Simulation summary

DFT-PBE predicts that cubic Laves phase SrPd2 (Fd-3m) has a volume per atom of 20.8 Å³ per atom. When it is measured, the volume is 19.97 Å³/atom (diffraction).
DFT-PBE predicts that VNb2TaO8 (P2/m) has a volume per atom of 11.6 Å³ per atom.
DFT-PBEsol gives Ag2GeO2 (C2/c) a volume per atom of 15.0 Å³ per atom.
DFT-PBE gives SnGe2Si2 (R3m) a volume per atom of 24.7 Å³ per atom.
PET-OMat-S+D3(BJ) (machine-learned potential) predicts that InGaAlN3 (Cm) has a volume per atom of 12.5 Å³ per atom.
PET-OMat-S (machine-learned potential) predicts that ZrTiSi4 (F222) (uniaxial [100] strain of -1.2%) has a volume per atom of 15.4 Å³ per atom.
DFT-PBEsol gives Al2PAs (R3m) a volume per atom of 21.7 Å³ per atom.
DFT-PBEsol gives NiCu5 (P4/mmm) (+0.5% uniaxial strain along [100]) a volume per atom of 11.2 Å³ per atom.
PBE+D3(BJ) gives 2H-WSe2 a volume per atom of 19.8 Å³ per atom. As measured, it has a volume of 20.26 Å³/atom (diffraction).
DFT-PBEsol predicts that BaCuSnO4 (I4mm) has a volume per atom of 13.6 Å³ per atom.
DFT (LDA) predicts that zincblende HgSe (F-43m) ((111) in-plane biaxial strain of +1.2%) has a volume per atom of 28.5 Å³ per atom. Experimentally, unstrained HgSe (F-43m) has a volume of 28.07 Å³/atom (diffraction).
DFT-PBE predicts that TiNb4C2N3 (R-3m) (at a pressure of 5 GPa) has a volume per atom of 10.6 Å³ per atom.
DFT-r2SCAN gives Zr2SiGe (C2/m) a volume per atom of 18.8 Å³ per atom.
PET-MAD-S 1.6 (machine-learned potential) gives Ge7S2Se5 (C2/m) a volume per atom of 21.9 Å³ per atom.
SevenNet-l3i5 (machine-learned potential) predicts that Cd2ZnF6 (P-3m1) has a volume per atom of 12.9 Å³ per atom.
vdW-DF-cx gives BaGa2H2 (P-3m1) (uniaxial [0001] strain of +3%) a volume per atom of 17.5 Å³ per atom. Experimentally, unstrained BaGa2H2 (P-3m1) has a volume of 17.40 Å³/atom (diffraction).
MACE-MPA-0 (machine-learned potential) predicts that Hf2SnSe6 (Immm) (at a pressure of 1 GPa) has a volume per atom of 23.6 Å³ per atom.
MACE-MPA-0 (machine-learned potential) predicts that MgZn3SSe3 (Pm) ((001) in-plane biaxial strain of -2%) has a volume per atom of 23.3 Å³ per atom.
DFT-PBEsol predicts that NaLi2Sc3N3Cl3 (Cm) has a volume per atom of 14.7 Å³ per atom.
PET-MAD-S 1.6+D3(BJ) (machine-learned potential) gives Zn2SeTe (P-4m2) a volume per atom of 25.1 Å³ per atom.
DFT-PBE predicts that Zn5Ge (R32) has a volume per atom of 16.9 Å³ per atom.
DFT (LDA) predicts that InSbSTe2 (R3m) has a volume per atom of 27.3 Å³ per atom.
PBE+D3(BJ) gives NbTiReWS8 (Pmm2) a volume per atom of 17.6 Å³ per atom.
MEAM (force field) predicts that zincblende AlN ((001) in-plane biaxial strain of -1.6%) has a volume per atom of 10.3 Å³ per atom. Experiment gives unstrained AlN (P63mc) a volume of 10.43 Å³/atom (diffraction).